Simulation summary

We ran r²SCAN on In5Ge in Cmmm and found that its E_form is 0.11 eV/atom. When a neutral Si vacancy in YSiO in R-3m (24-atom cell, from the pure elements) is calculated with r²SCAN (remark: doubtful), the defect formation enthalpy ΔH_f is 2.10 eV. When Ge4Sn3Si3C6 in Cm is calculated with vdW-DF3-opt1, the N(E) within ~0.4 eV of E_F is 0.107 states/eV per atom. When a ThCuPO(100) slab in P4/nmm (5.8 Å thick) is calculated with HSE06 (remark: doubtful: it includes the strain energy of another functional's geometry), the surface energy per unit area is 1.64 J m⁻². When BaCrS3 in P63/mmc is calculated with HSE06, the N(E) within ~0.4 eV of E_F is 0.189 states/eV per atom, the DOS spin polarization near E_F is 60.72 % and the largest single-site spin moment (m_max) is 2.352 Bohr magnetons. When a (110) slab of MgAuSb (roughly 11 angstroms thick, using the ordered phase's crystallographic axes) is calculated with TASK, the work function is 3.75 eV. When P substituting for Se (P(Se)) (site 2 of 3) in Ta2PdSe6 in C2/m (substitution level 1/18) is calculated with rVV10, the energy of substitution is 1.17 eV. When a neutral F-site vacancy (V(F)) in a sheet of ZrF4 (supercell of 40 atoms) is calculated with optB88-vdW, the IP is 3.96 eV. We ran TASK on TaS2H in R3m (remark: doubtful) and found that its electron effective mass m* is 0.69 mₑ. We ran SOGGA on a neutral Fe vacancy in FeOBr in P2/c (24-atom cell) and found that its net spin magnetic moment per cell is 2.001 Bohr magnetons and its largest single-site spin moment (m_max) is 3.649 Bohr magnetons. When a Sc3PdGa2(101) slab in P4/mmm (9.4 Å thick) is calculated with r²SCAN, the surface energy per unit area is 1.57 J m⁻². When B substituting for O (B(O)) in cubic MgO2 (substitution level 1/32) is calculated with BLYP, the net spin magnetic moment per cell is 1 Bohr magnetons and the largest single-site spin moment (m_max) is 0.128 Bohr magnetons. When Cr substituting for Pt in HfZrPtSe6 in Cm (16.7% Cr) is calculated with r2SCAN+rVV10, the unit-cell parameter a is 14.13 angstrom, the cell parameter along the b axis is 3.736 angstrom, the unit cell dimension c is 8.609 angstrom, the average bond length at the dopant site (6 nearest neighbors) is 2.559 angstrom and the relative change in volume per atom is -0.147 %. We ran vdW-DF2 on Pb6S2SeTe3 in C2/m (remark: doubtful) and found that its electron effective mass m* is 0.14 mₑ. We ran PBEsol on a Cd2ZnSe3(11-20) slab in P3m1 (4.2 Å thick) and found that its calculated energy band gap is 2.03 eV. In the lab, bulk Cd2ZnSe3 (alloy, P63mc) shows a band gap of 1.99 eV (295 K, photoluminescence). When La2PdZnO6 in R-3 is calculated with RS-DDH, the calculated maximum gap around the Fermi energy is 2.778 eV and the calculated energy gap between occupied and unoccupied states is 2.778 eV. When a BaIrP(010) slab in Cmce (7.7 Å thick) is calculated with r²SCAN, the N(E) within ~0.2 eV of E_F is 0.474 states/eV per atom. When Sc2Pd3Al in P-3m1 is calculated with r2SCAN+D3(BJ), the E_form is -0.96 eV/atom. When the (110) surface of AuInSn in F-43m (11.7 Å film) is calculated with HSE06, the work function is 4.32 eV. We ran WC on an Al3PAs2(010) slab in Imm2 (6.0 Å thick) and found that its calculated direct band gap is 0.488 eV. When Cu substituting for Ag (Cu(Ag)) (next to 12 Ag) in Ag2Al in P4/nmm (substitution level 1/16) is calculated with r²SCAN, the energy of substitution is 0.42 eV. We ran r²SCAN on a MgNi6In5(100) slab in C2/m (13.1 Å thick) and found that its average nearest-neighbor distance ⟨d_NN⟩ is 2.631 angstrom, its distance between the top and bottom atomic planes of the slab is 11.45 angstrom and its minimum atomic pair distance r_min is 2.564 angstrom. When a ZnSe(001) slab in P42/mnm (12.0 Å thick) is calculated with r2SCAN+D3(BJ), the EA is 3.56 eV. As measured, ZnSe (cubic, F-43m) has an electron affinity of 4.09 eV. When a RuSeTe(001) slab in P213 (12.3 Å thick) is calculated with HISS, the calculated direct band gap is 1.969 eV.